DFT results

crystal & space group & system & method & remark & result & experiment \\
\hline
coesite (SiO$_2$) & - & - & PBEsol & - & m$_e$* 0.47 m₀ & SiO2 (amorphous): electron mass 0.5 m_e (film, tunnelling effective mass, thermally grown thin oxide, Fowler-Nordheim tunnelling) \\
Sr$_5$O$_4$Se & C2/m, #12 & - & MACE-MPA-0 (machine-learned potential) & without LO-TO splitting & ω$_{max}$(Γ) 372 1/cm & - \\
SnY$_4$Te$_4$ & C2/m, #12 & +1.5% equibiaxial strain in (100), other strain components zero & r2SCAN & - & average nearest-neighbor distance ⟨d$_{NN}$⟩ 3.096 Å; d$_{min}$(Y–first shell) 3.081 Å; d$_{max}$ from Y to its first coordination shell 3.181 Å & - \\
ZrIr7 & Fm-3m & - & r2SCAN & - & formation energy from the elements -0.39 eV per atom & - \\
PdAu4 & Immm & - & r2SCAN & - & density of states within about 0.2 eV of the Fermi energy 0.321 states/eV per atom & - \\
InAlS$_3$ & R3m, #160 & with the lattice vectors of AlInSe$_3$ & HSE06+D3 & - & calculated direct band gap 2.473 eV & - \\
NiPtIr$_4$ & Pm, #6 & - & r²SCAN+rVV10 & - & total magnetic moment per atom 0.37 μB per atom & - \\
CS$_2$ & P4$_2$/mnm, #136 & at 2 GPa & HSE06+D3 & - & unit-cell parameter a 4.947 Å; c-axis length 5.740 Å; ρ$_{calc}$ 1.800 g/cc; average nearest-neighbor distance ⟨d$_{NN}$⟩ 1.538 Å; average distance from the S site to its first coordination shell 1.538 Å & CS2 (Cmce) at ambient pressure: density 1.554 g/cm³ \\
HfTiSiGe & P21/m & - & r2SCAN & - & density of states within about 0.2 eV of the Fermi energy 0.367 states/eV per atom & - \\
GaMoTi$_4$ & P4/mcc, #124 & - & PBEsol & - & mean atomic volume 16.5 Å³/atom & - \\
β-acetonitrile (C$_2$H$_3$N) & - & - & rVV10 & - & mean atomic volume 9.3 Å³/atom & volume 10.74 Å³/atom (206 K, diffraction) \\
InMg$_3$Zn$_4$La$_4$ & Pm, #6 & - & PBEsol & - & density of states within about 0.4 eV of the Fermi energy 0.868 states/eV per atom & - \\
Cd2PbSiAs4 & I-42m & - & LDA & - & density of states within about 0.2 eV of the Fermi energy 0.230 states/eV per atom & - \\
AuNdO2 & R-3m & - & PBEsol & - & formation energy from the elements -1.76 eV per atom & - \\
Ga$_3$InSe$_4$ & R3m, #160 & with the lattice vectors of InGa$_3$S$_4$ & r²SCAN+D3(BJ) & - & m$_e$* 0.40 m₀ & - \\
Mn$_4$GeC$_2$As & P$\bar{6}$m2, #187 & - & vdW-DF2 & - & mean atomic volume 12.2 Å³/atom & - \\
Ni$_2$AuCuCo & P4mm, #99 & - & PBEsol & - & mean atomic volume 12.0 Å³/atom & - \\
Pt$_2$TiSnSe$_8$ & P2/m, #10 & - & r²SCAN+rVV10 & - & B$_0$ 35 GPa & - \\
zinc-blende ZnS & F-43m & - & HSE06 & - & mean atomic volume 20.0 Å³/atom & volume 19.84 Å³/atom (diffraction) \\
ZnPd$_3$Mg$_4$ & R$\bar{3}$m, #166 & - & HSE06 & - & elastic stiffness coefficient c$_{33}$ 159.9 GPa; elastic stiffness coefficient c$_{44}$ 29.54 GPa; Poisson's ratio (Voigt–Reuss–Hill average) 0.328; longitudinal sound velocity v$_l$ (polycrystalline) 4.559 km s⁻¹; shear sound speed (polycrystalline) 2.308 km s⁻¹; θ$_D$ from the mean sound velocity 303.6 K & - \\
IrO$_2$ & Pa$\bar{3}$, #205 & - & r2SCAN & - & Poisson's ratio (Voigt–Reuss–Hill average) 0.293; longitudinal sound velocity v$_l$ (polycrystalline) 6.468 km s⁻¹; shear sound speed (polycrystalline) 3.501 km s⁻¹; θ$_D$ from the mean sound velocity 545.7 K & - \\
Sc2CrAuC & Cmmm & collinear up-up-down state & HSE06 & - & calculated band gap 0.00 eV & - \\
In$_2$Au$_3$PdCa$_2$ & P3m1, #156 & +2% equibiaxial strain in (0001), other strain components zero & vdW-DF & - & calculated band gap 0.00 eV & - \\
Cu$_4$Ni$_5$Co & P4/mmm, #123 & -1.6% uniaxial strain parallel to [100] & CHGNet 0.3.0 (machine-learned potential) & - & strain energy per atom 1.440 meV per atom; uniaxial stress (+ tensile, − compressive) -2.635 GPa & - \\